Computed values

Q: What does optB88-vdW give for monoclinic titanium orthosilicate (C2) (uniaxial ε_[001] = +4.5%, ε⊥ = 0)?
A: The calculated direct band gap is 3.477 eV.

Task: estimate the GGA-PBEsol result for cubic calcium thioaluminate (Fd-3m).
Answer: hole eff. mass (directional harmonic avg.) 1.757 m₀, modulus of rigidity (Hill average) 14.90 GPa, E_Hill 41.94 GPa, elastic stiffness constant C11 81.51 GPa and elastic stiffness constant C12 72.92 GPa

Task: estimate the GGA-PBEsol result for orthorhombic NbVSiGe (Pmm2) (pressure: 10 GPa).
Answer: atomic volume 14.1 Å³ per atom

Q: What does GGA-PBE give for Pb2CGe (R3m)?
A: The lowest optical phonon frequency at Γ (imaginary shown as negative) is 39.97 cm^-1.

Task: estimate the r²SCAN result for tetragonal zirconium titanium cobalt arsenide (ZrTiCo2As2) (P-4m2).
Answer: hole eff. mass (directional harmonic avg.) 1.071 m₀

Q: What does SCAN give for hexagonal dipotassium disulfide (P-62m)?
A: The atomic volume is 29.9 Å³ per atom.

Task: estimate the rigid-ion Morse (force field) result for cubic perovskite barium metatitanate (ε_biax = +3% in the (110) plane, all other strains zero).
Answer: E_strain 26.38 meV atom⁻¹ and half-trace of the in-plane stress tensor (compression negative) 10.22 GPa

Task: estimate the PBE+D3(BJ) result for hexagonal TaWAs2Cl2 (P-6m2) (pressure: 8 GPa).
Answer: cell parameter a 2.957 angstrom, unit-cell parameter c 13.18 angstrom, density 9.741 g/cm^3, average nearest-neighbour interatomic distance 2.594 angstrom, distance from tungsten to the closest atom in its first coordination shell 2.503 angstrom and maximum first-shell W–neighbour separation r_max 2.503 angstrom

Q: What does GW (G₀W₀@PBEsol) give for hexagonal Sr2TlAsI2 (P-6m2) (+2.25% (0001) biaxial strain)?
A: The calculated direct band gap is 1.381 eV.

Q: What does GGA-PBE give for tetragonal ordered Sn0.25Si0.75 (P-4m2) ([100]–[001] shear strain: +1.8%)?
A: The E_strain is 1.357 meV atom⁻¹ and the shear stress σs is 1.011 GPa.

Task: estimate the PET-MAD-S 1.6 (machine-learned potential) result for rhombohedral ordered Sn0.125Si0.875C (R3m).
Answer: atomic volume 11.1 Å³ per atom

Task: estimate the PET-OMat-S+D3(BJ) (machine-learned potential) result for trigonal ordered Si0.5Ge0.5 (P3m1) (uniaxial strain ε = -0.5% along [1-100]).
Answer: E_strain 0.202 meV atom⁻¹ and tension-positive uniaxial stress -0.646 GPa

Task: estimate the SevenNet-l3i5 (machine-learned potential) result for tetragonal magnesium zinc oxide (MgZn2O3) (I-4m2) (+1.2% (001) biaxial strain).
Answer: E_strain 1.045 meV atom⁻¹ and half-trace of the in-plane stress tensor (compression negative) 1.114 GPa

Task: estimate the r²SCAN result for AlB2-type hafnium diboride (uniaxial strain ε = +1.6% along [0001]).
Answer: lowest optical phonon frequency at Γ (imaginary shown as negative) 436.5 cm^-1

Q: What does rev-vdW-DF2 give for trigonal ordered SnS1.5Se0.5 (P3m1) (pressure: 4 GPa)?
A: The calculated bandgap is 0.31 eV.

Task: estimate the MACE-MPA-0 (machine-learned potential) result for monoclinic titanium niobium nitride (Ti2NbN3) (C2/m) (-1% (001) biaxial strain).
Answer: E_strain 2.361 meV atom⁻¹ and half-trace of the in-plane stress tensor (compression negative) -3.838 GPa

Q: What does HSE06@PBE give for monoclinic HfZrGe2O8 (P2) (+0.5% (100) biaxial strain)?
A: The calculated bandgap is 5.47 eV.

Q: What does GGA-PBEsol give for rhombohedral CrNbCSi (R3m) (pressure: 4.5 GPa)?
A: The net magnetization is 0.02 Bohr magnetons per atom.

Task: estimate the PBEsol+SOC result for purple plague (gold dialuminide) (Fm-3m) (uniaxial strain ε = +1.5% along [001]).
Answer: density of states within about 0.2 eV of the Fermi energy 0.296 states/eV per atom and average Fermi velocity 10.32 10⁵ m/s

Q: What does r²SCAN give for a nanosheet of ordered W0.5Mo0.5Te2 (biaxially strained in plane by +1.6%)?
A: The lowest optical phonon frequency at Γ (imaginary shown as negative) is 71.93 cm^-1.

Task: estimate the GGA-PBEsol result for NaScF4 (P-6) (-1% biaxial strain in the (11-20) plane).
Answer: atomic volume 10.5 Å³ per atom
Experiment gives unstrained NaScF4 (P31) a volume of 12.50 Å³/atom (293 K, diffraction).

Q: What does PET-OMAD-S (machine-learned potential) give for tetragonal strontium titanium ruthenium oxide (Sr2TiRuO6) (P4/mmm) (-0.75% (001) biaxial strain)?
A: The E_strain is 1.419 meV atom⁻¹ and the half-trace of the in-plane stress tensor (compression negative) is -2.598 GPa.

Task: estimate the r²SCAN result for monoclinic ordered Mg0.25Zn0.75O (Pm) (ε_biax = +1.5% in the (010) plane, all other strains zero).
Answer: average nearest-neighbour interatomic distance 1.988 angstrom, distance from magnesium to the closest atom in its first coordination shell 1.975 angstrom and maximum first-shell Mg–neighbour separation r_max 1.990 angstrom

Task: estimate the HSE06 result for monoclinic Al6P2As3Sb (Cm).
Answer: calculated direct band gap 2.068 eV

Task: estimate the GGA-PBEsol result for cubic Mo-Co compound MoCo2 (Fd-3m) (+1.2% (001) biaxial strain).
Answer: density 9.993 g/cm^3, average nearest-neighbour interatomic distance 2.443 angstrom, distance from cobalt to the closest atom in its first coordination shell 2.316 angstrom, maximum first-shell Co–neighbour separation r_max 2.342 angstrom and strain component in the direction normal to (001) -0.982 %

Task: estimate the optB86b-vdW result for HfZrSi2 (P21/m) (+1% biaxial strain in the (001) plane).
Answer: density of states within about 0.2 eV of the Fermi energy 0.238 states/eV per atom, E_strain 2.895 meV atom⁻¹ and half-trace of the in-plane stress tensor (compression negative) 2.692 GPa

Task: estimate the PBE+D3 result for hexagonal rubidium graphite (P6/mmm) (ε_biax = +2% in the (0001) plane, all other strains zero).
Answer: calculated bandgap 0.00 eV
When unstrained RbC8 (Fddd) is measured, the band gap is 0 eV (a metal, no gap).

Task: estimate the MACE-MPA-0 (machine-learned potential) result for rhombohedral magnesium tin nitride (R3m).
Answer: atomic volume 14.6 Å³ per atom

Q: What does LDA give for Ni4GeSi3 (R3) (-0.5% biaxial strain in the (0001) plane)?
A: The density of states within about 0.2 eV of the Fermi energy is 0.326 states/eV per atom, the E_strain is 0.472 meV atom⁻¹ and the half-trace of the in-plane stress tensor (compression negative) is -1.350 GPa.

Task: estimate the HSE06 result for orthorhombic lanthanum silver selenide (LaAgSe2) (P212121).
Answer: calculated direct band gap 2.437 eV

Task: estimate the LDA result for WMoSeTe3 (P3m1) (-2.25% biaxial strain in the (0001) plane).
Answer: calculated bandgap 0.60 eV

Q: What does GGA-PBEsol give for epsilon-zirconium(II) hydride?
A: The density is 5.781 g/cm^3, the average nearest-neighbour interatomic distance is 2.065 angstrom, the cell parameter a is 3.516 angstrom, the unit-cell parameter c is 4.332 angstrom and the Zr-site bond length averaged over the 8 nearest neighbours is 2.065 angstrom.
In the lab, ZrH2 (I4/mmm) shows a density of 5.61 g/cm³ (fct) and a = 3.522, c = 4.449 Å (body-centred tetragonal, powder, X-ray diffraction).